Computed values

1. tetragonal palladium sulfide, r2SCAN-optimized structure: RPA formation energy -0.42 eV/atom; vs experiment: formation enthalpy -75 kJ/mol (298 K, thermochemical tables)
2. CdI2-type TiCl2 in P-3m1: rVV10 spin moment of Ti 1.21 μB